DFT results

Task: estimate the GGA-PBEsol result for Ir2FeW in #123.
Answer: softest optical mode frequency at q = 0 (negative if unstable) 93.98 cm-1

Task: estimate the PET-OMat-S (machine-learned potential) result for Cr3V2 in #139 (ε_biax = -1% in the (001) plane).
Answer: volume per atom 12 Å3/atom

Task: estimate the MACE-MPA-0 (machine-learned potential) result for Co2Pt3Fe2 in #12.
Answer: softest optical mode frequency at q = 0 (negative if unstable) 62.83 cm-1

Task: estimate the HSE06+D3 result for AsOF in #9 ((100) plane strained biaxially by +3%, remaining dimensions unchanged).
Answer: calculated smallest direct gap 5.641 eV and directionally averaged hole effective mass (harmonic mean) 1.649 m_e

Q: What does evGW0@r2SCAN give for HfSiO4 in F-43m (+2.4% uniaxial strain along [110], other dimensions held)?
A: The calculated smallest direct gap is 7.377 eV.

Task: estimate the rev-vdW-DF2 result for C22H18O2 in #2 (at 2 GPa) (remark: doubtful).
Answer: directionally averaged hole effective mass (harmonic mean) 3.579 m_e

Q: What does r²SCAN give for Mg3BeSe2Te2 in #25 (remark: without LO-TO splitting)?
A: The highest optical phonon frequency at Γ is 456 cm-1.

Q: What does PET-OMat-S (machine-learned potential) give for NbTaZn4O9 in #158 (remark: without LO-TO splitting)?
A: The highest optical phonon frequency at Γ is 776 cm-1.

In the lab, USb2 (P4/nmm) shows a formation enthalpy of -176 kJ/mol (298 K).
Q: What does OFR2 give for USb2 in #129 (remark: not the ground state; doubtful: it includes the strain energy of another functional's geometry)?
A: The E_f is -0.3 eV/atom.

Task: estimate the MACE-MPA-0 (machine-learned potential) result for Al5Ir2Nb in #139.
Answer: Voigt–Reuss–Hill shear modulus 91.75 GPa, Young's modulus (Voigt–Reuss–Hill average) 228.9 GPa, elastic stiffness constant C11 269.5 GPa, elastic stiffness constant C12 106.8 GPa, elastic stiffness constant C13 95.58 GPa and elastic stiffness constant C33 230.9 GPa

Task: estimate the HSE result for ZrScTi2V2Ru2 in P-4m2.
Answer: E_f -0.6 eV/atom

When GaS (3-layer polytype, R-3m) is measured, the band gap is 2.55 eV (film, room-temperature photoluminescence).
Q: What does rev-vdW-DF2 give for GaS in R-3m (at 4 GPa)?
A: The calculated smallest direct gap is 1.547 eV.

Q: What does MACE-MPA-0 (machine-learned potential) give for Y6Ir4AgAu in I4/mmm (on the lattice of Y6Cu4AgAu)?
A: The elastic stiffness constant C44 is 38.73 GPa, the polycrystalline Poisson's ratio ν (Hill average) is 0.324, the polycrystalline P-wave velocity is 3.670 km/s, the polycrystalline transverse sound velocity is 1.872 km/s and the Θ_D (elastic) is 222.2 K.

Q: What does SG4 give for Mg3CaGe8O20 in #6?
A: The calculated smallest direct gap is 2.870 eV.

Q: What does MACE-MPA-0 (machine-learned potential) give for Sn5Ge2Si3 in #44?
A: The softest optical mode frequency at q = 0 (negative if unstable) is 27.24 cm-1.

Q: What does LAK give for B11 AgTi in #129?
A: The density of states within about 0.2 eV of the Fermi energy is 0.372 states/eV per atom.

Q: What does GGA-PBEsol give for FePt3Pd3 in Cm?
A: The Pt-site bond length averaged over the 12 nearest neighbours is 2.739 Å.

Q: What does PET-MAD-S 1.6 (machine-learned potential) give for Hg5BeS4Te2 in #156 (remark: without LO-TO splitting)?
A: The highest optical phonon frequency at Γ is 570 cm-1.

Task: estimate the r²SCAN result for Cu2CaO3 in #59.
Answer: first-shell Cu bond distance (max.) 2.039 Å

Q: What does PET-OMat-S+D3(BJ) (machine-learned potential) give for Zn2Hg4S3Te3 in #156?
A: The E_f is -0.3 eV/atom.

Q: What does r²SCAN give for PdK2H3Cl in #38?
A: The volume per atom is 19 Å3/atom.

Task: estimate the r²SCAN result for Ga4AsSb3 in #121.
Answer: Voigt–Reuss–Hill shear modulus 36.80 GPa, Young's modulus (Voigt–Reuss–Hill average) 90.94 GPa, elastic stiffness constant C11 92.51 GPa, elastic stiffness constant C12 40.05 GPa and elastic stiffness constant C13 39.90 GPa

Q: What does DFT-LDA give for NbTaC2 in #164 (at 8 GPa) (remark: doubtful)?
A: The density of states within about 0.2 eV of the Fermi energy is 0.474 states/eV per atom.

Q: What does GGA-PBEsol give for Al6Co5 in #71 (uniaxially strained by +0.8% along [100])?
A: The density of states within about 0.4 eV of the Fermi energy is 0.460 states/eV per atom, the energy difference ΔE with respect to the unstrained lattice is 0.700 meV per atom and the uniaxial stress (tension positive) is 2.349 GPa.